Compound, Symmetry, Method, Volume [Å³/atom], experiment
triclinic C16H15AgClN3, No. 2, r2SCAN+rVV10, 10.2, -
SrIn2S4, Fddd, r2SCAN+rVV10, 25.7, volume 25.66 Å³/atom (diffraction)
orthorhombic DyAl, No. 57, r²SCAN, 23.1, -
orthorhombic Fe3Rh2Pd3, No. 47, r²SCAN, 14.0, -
tetragonal HfAgAu, No. 107, r²SCAN, 18.4, -
rhombohedral PbEuBr4, No. 166, r2SCAN+rVV10, 35.2, -
monoclinic Pd6Pt3Ga, No. 11, r²SCAN, 14.9, -
tetragonal LiEuCu2F8, No. 97, r²SCAN, 12.0, -
triclinic Pm3AgO6, No. 2, r²SCAN, 14.7, -
RePCl9, P-1, r2SCAN+rVV10, 24.8, -
tetragonal ordered Hf0.5Ti0.5Fe, No. 123, r²SCAN, 14.0, -
Al5Sb3Se3, Pmm2, r2SCAN+rVV10, 28.0, -
SrAg3Al3, P21/m, r²SCAN, 20.6, -
Sc3PdAl12, P4/mmm, r²SCAN, 16.6, -
orthorhombic Ba2Pt5Cu5, No. 47, r²SCAN, 17.7, -
Ba2US6, P42/nmc, r2SCAN+rVV10, 25.9, "volume 25.62 Å³/atom (100 K, diffraction)"
hexagonal MgZr5Zn3, No. 193, r²SCAN, 19.8, -
orthorhombic Ca3ZnIn, No. 63, r²SCAN, 29.7, -
monoclinic Cu5Au2, No. 12, r²SCAN, 13.3, -
orthorhombic MnFeP2, No. 31, r²SCAN, 12.1, -
orthorhombic Sc3MnGa5, No. 38, r²SCAN, 17.7, -
tetragonal Sr8P5Te, No. 82, r2SCAN+rVV10, 29.1, -
orthorhombic YbAlO3, -, r²SCAN, 10.0, -
triclinic C10H7ClN4O7, No. 2, r2SCAN+rVV10, 10.5, -
triclinic Mn9Te8, No. 1, r2SCAN+rVV10, 24.6, -
hexagonal Ca4Rh2CuZn, No. 187, r2SCAN+rVV10, 27.3, -
C6H12PN3S, R3m, r2SCAN+rVV10, 8.7, volume 9.02 Å³/atom (diffraction)
monoclinic Pd6CuIn3, No. 11, r²SCAN, 16.0, -
monoclinic K3PrEr2Se6, No. 12, r2SCAN+rVV10, 28.9, -
trigonal CaLaZn2Ga2, No. 164, r²SCAN, 22.3, -
Ba2PdAu, P21/m, r²SCAN, 32.3, -
LaPt3Ge, I4mm, r²SCAN, 19.2, -